CaP2 (P21/m) | DFT-HSE06 (remark: doubtful: it relaxed to a cell whose proportions differ from the given one's by over 8%) | volume 20.3 Å³/atom
ZrTi3N4O2 (Amm2) | DFT-r2SCAN | volume 15.0 Å³/atom
chalcopyrite AgGaSe₂, +0.8% uniaxial strain along [110] | optB86b-vdW | volume 25.1 Å³/atom [experiment: unstrained AgGaSe2 (I-42d): volume 24.42 Å³/atom (diffraction)]
intermetallic Zr₂Ti₃Ir (R3̄m) | DFT-r2SCAN | volume 18.3 Å³/atom
cadmium mercury selenide (Cd₂HgSe₃) (Imm2) | DFT-r2SCAN | volume 29.1 Å³/atom
Ag2LiAsSe4 (I-4) | DFT-r2SCAN | volume 25.2 Å³/atom
copper zinc selenide (Cu₅ZnSe) (P4/mmm) | SevenNet-l3i5 (machine-learned potential) | volume 13.9 Å³/atom
tetragonal Ru₂Ge₃, at 3 GPa | DFT-r2SCAN | volume 15.0 Å³/atom [experiment: Ru2Ge3 (P-4c2) at ambient pressure: volume 14.76 Å³/atom (diffraction)]
zirconium selenide (ZrSe₂) (I4̄2d) | PET-MAD-S 1.6+D3(BJ) (machine-learned potential) | volume 31.9 Å³/atom
Mn4Pd3Fe (P4/mmm) | PET-OMat-S (machine-learned potential) | volume 14.2 Å³/atom
Sc₂As₂STe₅ (R3m) | r²SCAN+rVV10 | volume 27.3 Å³/atom
AgNCO (P2₁/m), -3% uniaxial strain along [100] | HSE06+D3 | volume 15.7 Å³/atom [experiment: unstrained AgNCO (P21/m): volume 14.89 Å³/atom (diffraction)]
cesium gold bromide (Cs₃Au₂Br) (Immm), at 1 GPa | DFT-r2SCAN | volume 44.8 Å³/atom
yttrium hafnium niobium silicide (Y₂HfNbSi₂) (P4̄m2) | optB88-vdW | volume 21.6 Å³/atom
Ba2SnS4 (Ama2) | DFT-PBEsol | volume 29.3 Å³/atom [experiment: Ba2SnS4 (Pna21): volume 29.54 Å³/atom (diffraction)]
Nb5Ir (P2/m) | DFT-r2SCAN | volume 17.2 Å³/atom
Hf₄Ta₄Se₃S (I4mm) | vdW-DF3-opt2 | volume 19.1 Å³/atom
Ca₂TiGeO₆ (Fm3̄m) | OFR2 | volume 10.9 Å³/atom
yttrium tungsten oxide (YWO₄) (Cmmm) | DFT-PBEsol | volume 12.8 Å³/atom
cadmium tin zinc telluride (CdSnZn₂Te₄) (I4̄) | DFT-r2SCAN | volume 34.1 Å³/atom
TaS2 (R-3m), -2.4% biaxial strain in the (0001) plane | r²SCAN+D3(BJ) | volume 19.0 Å³/atom [experiment: unstrained TaS2 (Fmm2): volume 35.06 Å³/atom (diffraction)]
sodium lanthanum bismuth sulfide (Na₂LaBiS₄) (P2/m) | DFT-PBEsol | volume 24.1 Å³/atom
tin zirconium chloride (SnZrCl₆) (R3̄) | DFT-r2SCAN | volume 28.0 Å³/atom
barium thallium antimonide (BaTlSb) (Cmc2₁) | DFT-PBEsol | volume 37.2 Å³/atom
SrSn2SbAs (C2/m) | r²SCAN50 | volume 29.9 Å³/atom
cubic CdS (F4̄3m), +0.5% uniaxial strain along [001] | DFT-PBEsol | volume 24.7 Å³/atom [experiment: unstrained CdS (F-43m): volume 24.81 Å³/atom (diffraction)]
NiInAs (P4/nmm) | DFT-HSE06 | volume 17.3 Å³/atom
BaIrF6 (R-3m), -1.5% biaxial strain in the (11-20) plane | DFT-PBEsol | volume 14.3 Å³/atom [experiment: unstrained BaIrF6 (R-3): volume 14.38 Å³/atom (293 K, diffraction)]
intermetallic Ag₂AuIn (P4/mmm) | DFT-HSE06 | volume 18.5 Å³/atom
intermetallic CoCuPd₈ (Cmmm), at 9 GPa | SevenNet-0 (machine-learned potential) | volume 14.0 Å³/atom
intermetallic ZrPtPdAu (Pmmm) | MACE-MPA-0 (machine-learned potential) | volume 17.1 Å³/atom
MgCd₃Se₂S₂ (Cmm2) | DFT (LDA) | volume 24.9 Å³/atom